{"compound": "ZrTa5C6", "space_group": "P-3m1", "method": "rev-vdW-DF2", "electronic density of states near the Fermi level (within about 0.4 eV) [states/eV per atom]": 0.298}
{"compound": "In2AlP3 (010)", "space_group": "Imm2, orthorhombic", "system": "12.2 Å film", "method": "HSE06@PBE", "electron affinity (EA) [eV]": 3.78}
{"compound": "B2 iron monoaluminide (110)", "system": "10.2 Å film", "method": "DFT-PBE", "magnetic moment per atom [μ_B/atom]": 0.63}
{"compound": "Hf2NbTaTiC5", "space_group": "Imm2, orthorhombic", "method": "DFT-PBEsol", "cell volume per atom [Å³/atom]": 11.3}
{"compound": "zinc-blende cadmium sulfide", "space_group": "F-43m, cubic", "system": "neutral S-on-Cd antisite (SCd), 32-atom cell", "method": "HSE06@PBE", "calculated largest gap near EF [eV]": 1.940, "calculated HOMO-LUMO gap [eV]": 1.940, "experiment": "undoped CdS (sphalerite, F-43m): band gap 2.4 eV"}
{"compound": "NbWS2Se2", "space_group": "P3m1", "system": "P substituting for Se (next to 3 Nb), 1 in 8", "method": "r2SCAN+D3(BJ)", "electronic density of states near the Fermi level (within about 0.4 eV) [states/eV per atom]": 0.360}
{"compound": "CNH6F", "space_group": "R3m, rhombohedral", "system": "2D slab, 2 layers", "method": "PBE+D3(BJ)", "remark": "doubtful", "electron affinity (EA) [eV]": 4.94}
{"compound": "In2Al5 (100)", "space_group": "C2/m, monoclinic", "system": "4.5 Å film", "method": "DFT (LDA)", "surface energy γ [J m-2]": 0.98}
{"compound": "SnSeS (110)", "space_group": "Imma, orthorhombic", "system": "13.5 Å film", "method": "DFT-PBE", "E_vac − E_VBM [eV]": 5.83}
{"compound": "strontium disilicide", "space_group": "P-3m1, trigonal", "method": "PET-OMAD-S (machine-learned potential)", "isotropic shear modulus μ (Hill approximation) [GPa]": 31.25, "aggregate Young's modulus Y (VRH) [GPa]": 78.81, "elastic stiffness coefficient c11 [GPa]": 117.0, "elastic stiffness coefficient c12 [GPa]": 48.67, "elastic stiffness coefficient c13 [GPa]": 34.64, "elastic stiffness coefficient c33 [GPa]": 59.49}
{"compound": "ScCl3", "space_group": "R-3", "method": "PET-OMat-S+D3(BJ) (machine-learned potential)", "cell volume per atom [Å³/atom]": 25.8, "experiment": "volume 26.11 Å³/atom (293 K, diffraction)"}
{"compound": "Hf6AlSiC4", "space_group": "P-6m2", "system": "neutral Hf vacancy (site 1 of 3), 36-atom cell", "method": "DFT-PBE", "avg. 1NN radial relaxation around the defect (+ outward, − inward) [angstrom]": 0.151, "largest host-atom relaxation distance [angstrom]": 0.572}
{"compound": "silica (010)", "space_group": "Cc, monoclinic", "system": "8.8 Å film", "method": "DFT-PBEsol", "E_vac − E_VBM [eV]": 6.68, "experiment": "SiO2 (amorphous): ionisation energy 9.4 eV"}
{"compound": "HfSnS2Se2", "space_group": "P3m1, trigonal", "system": "neutral S monovacancy (VS) (next to 3 Hf), 24-atom cell", "method": "PBE+D3(BJ)", "remark": "doubtful: the moment doesn't fit the electron count, so bands are partly filled on this k-mesh", "total spin magnetic moment of the cell [μB]": 1.137, "maximum local spin moment [μB]": 0.154}
{"compound": "Al2B3N5 (100)", "space_group": "C2, monoclinic", "system": "6.3 Å film", "method": "DFT-PBE", "remark": "doubtful: it includes the strain energy of another functional's geometry", "surface energy γ [J m-2]": 2.23}
{"compound": "Hf2TiNb2C2N3", "space_group": "Imm2, orthorhombic", "method": "DFT-r2SCAN", "formation energy per atom [eV atom⁻¹]": -1.40}